Computed values

orthorhombic Sr5Se2S2Te in Immm / GGA-PBEsol / V/N 29.9 Å³/atom
hexagonal Pt2Si3 in P63/mmc, pressure: 12 GPa / GGA-PBEsol / V/N 14.9 Å³/atom
trigonal GaGeS3 in P-31m / HSE06+D3(BJ) / V/N 19.7 Å³/atom
CaSb in P63/mmc, +1.5% biaxial strain in the (0001) plane / WC (remark: doubtful: the k-mesh, or the interpolation on it, may be too coarse) / V/N 32.4 Å³/atom
C14H8Hg2I4S6 in P-1, +2.25% biaxial strain in the (001) plane / PET-OMat-S+D3(BJ) (machine-learned potential) / V/N 18.1 Å³/atom; vs lab value: unstrained C14H8Hg2I4S6 (P-1): volume = 17.91 Å³/atom (100 K, diffraction)
rhombohedral C5As4 in R3c / r2SCAN+rVV10 / V/N 22.1 Å³/atom
monoclinic BaAl2ZrO6 in P21/c / GGA-PBEsol / V/N 13.6 Å³/atom
monoclinic Cu2HfSSe2 in C2/m, -2.4% axial strain in the [010] direction / MACE-MPA-0 (machine-learned potential) / V/N 20.6 Å³/atom